Zn5BeS3Te3 in P3m1 by sX-LDA => theoretical smallest direct gap 0.978 eV
ZrCdAg2S4 in I-42m, biaxially strained by -1.5% in the (100) plane by DFT-HSE06 => theoretical smallest direct gap 2.518 eV, energy relative to the unstrained cell 1.372 meV/atom, mean in-plane stress, positive in tension -0.586 GPa
Li5YF8 in I-4m2 by DFT-PBEsol (remark: doubtful: two programs disagree under PBEsol) => theoretical smallest direct gap 7.915 eV
HgBaSe2 in Amm2, under uniaxial strain of -1% in the [100] direction by DFT-PBEsol => theoretical smallest direct gap 1.344 eV; vs experiment: unstrained HgBaSe2 (Pmc21): band gap = 1.56 eV (optical diffuse reflectance spectroscopy)
LiGaO2 in I-42d by r2SCAN+rVV10 => theoretical smallest direct gap 3.870 eV; vs experiment: LiGaO2 (orthorhombic, Pna21): band gap = 5.6 eV
CdCN2 in R-3m, (0001) in-plane biaxial strain of +1%, no out-of-plane cell relaxation by TASK => theoretical smallest direct gap 4.044 eV
GaSc2N3 in Pmmm, same cell size and shape as Sc2InN3 by DFT (LDA) => theoretical smallest direct gap 0.474 eV
rutile GeO2, under +1.8% shear between [001] and [100] by DFT-HSE06 => theoretical smallest direct gap 3.819 eV, energy relative to the unstrained cell 1.483 meV/atom, shear stress 2.847 GPa; vs experiment: unstrained GeO2 (rutile, P42/mnm): band gap = 4.6 eV